Calculated properties

Na₂FeO₄ (space group Cmcm) by DFT-HSE06 → maximum local spin moment 1.493 Bohr magnetons
SrCr4O9 (space group Pmmn) by DFT-r2SCAN → maximum local spin moment 2.180 Bohr magnetons
TiSi₂ (space group Fm-3m) by DFT (LDA) (remark: doubtful) → maximum local spin moment 0.000 Bohr magnetons
Sr₂HfRuO₆ (space group C2/m), +4.5% biaxial strain parallel to (001) by DFT-HSE06 → maximum local spin moment 1.591 Bohr magnetons
K₂LiCoP₂ (space group Ibam) by DFT-PBE → maximum local spin moment 0.010 Bohr magnetons
Hf₃Ti₆Cr₄Ni (space group P6₃/mmc) by DFT-PBE → maximum local spin moment 0.000 Bohr magnetons
Ba₅Ti₄CrO₁₅ (space group Cmmm) by DFT-r2SCAN → maximum local spin moment 2.270 Bohr magnetons
Cs₂AgVO₄ (space group Cmc2₁) by PBE+U → maximum local spin moment 0.000 Bohr magnetons
NiWO4 (space group P2/c), spins ferromagnetic by DFT-r2SCAN → maximum local spin moment 1.665 Bohr magnetons; vs lab value: NiWO4 (P2/c): ordered moment 2.25 μB (single crystal, for Ni, single-crystal neutron diffraction)
Li₃Fe₃NbO₈ (space group R-3m), +1.5% [0001] uniaxial strain by DFT-PBE → maximum local spin moment 3.865 Bohr magnetons, energy difference ΔE with respect to the unstrained lattice 0.729 meV per atom, tension-positive uniaxial stress 1.868 GPa
GaFe₃O₆ (space group R3) by DFT-PBEsol → maximum local spin moment 3.498 Bohr magnetons
Sr₂TiMnO₆ (space group P4/mmm) by DFT-PBEsol (remark: not the ground state) → maximum local spin moment 2.693 Bohr magnetons
RbSr₂V₃O₁₀ (space group P4/mmm) by PBE+U → maximum local spin moment 0.000 Bohr magnetons
MnNi2O4 (space group Fd-3m) by PBE+U → maximum local spin moment 3.960 Bohr magnetons
CaCuMnF6 (space group P-31c) by DFT-r2SCAN → maximum local spin moment 4.530 Bohr magnetons
YV₂SbO₆ (space group R3) by PBE+U → maximum local spin moment 2.630 Bohr magnetons
MgCuO₃ (space group R-3) by DFT-HSE06 → maximum local spin moment 0.743 Bohr magnetons
La₂Fe₂Cd (space group Pbam) by DFT-PBE → maximum local spin moment 2.020 Bohr magnetons
Ca₂Mn₂N (space group P4/mmm), +1% biaxial strain parallel to (001) by r2SCAN+rVV10 (remark: doubtful: differences from other cells or methods may come from unequal k-meshes, smearings or other settings) → maximum local spin moment 4.188 Bohr magnetons
ordered MnFe₂Ge₀.₂₅Si₀.₇₅ (space group R3m) by DFT-PBE → maximum local spin moment 2.550 Bohr magnetons
Mn₂FeNiP₂ (space group Pmc2₁) by DFT-PBE → maximum local spin moment 2.770 Bohr magnetons
LaYCr₂O₆ (space group P4/mmm), keeping the LaYTi₂O₆ lattice by DFT-PBE → maximum local spin moment 2.664 Bohr magnetons
TiVO₄ (space group I4₁md) by PBE+U → maximum local spin moment 1.008 Bohr magnetons
KNiTiO₄ (space group Pnma) by PBE+U → maximum local spin moment 1.270 Bohr magnetons